Benchmark for tetragonal Sr3Ru2O7

Volume. Calculations give 13.13 Å³/atom with r2SCAN, 13.55 Å³/atom with CHGNet 0.3.0 (machine-learned potential), 12.95 Å³/atom with HSE06, 13.5 Å³/atom with MACE-MPA-0 (machine-learned potential), 13.42 Å³/atom with PBE, 13.43 Å³/atom with PET-OMat-S (machine-learned potential), 12.88 Å³/atom with PBEsol, 13.58 Å³/atom with SevenNet-l3i5 (machine-learned potential) and 13.56 Å³/atom with SevenNet-0 (machine-learned potential). Experiment gives 12.96 Å³/atom (diffraction).

Lattice constant a. Calculations give 3.945 Å with r2SCAN, 3.902 Å with PBEsol and 3.97 Å with PBE. In the lab it is 3.89 Å (diffraction) and 3.887 Å (295 K, powder X-ray diffraction).

Lattice constant c. Calculations give 20.3 Å with PBEsol, 20.44 Å with PBE and 20.34 Å with r2SCAN. Measurements give 20.732 Å (body-centred tetragonal, n=2 Ruddlesden-Popper, single crystal).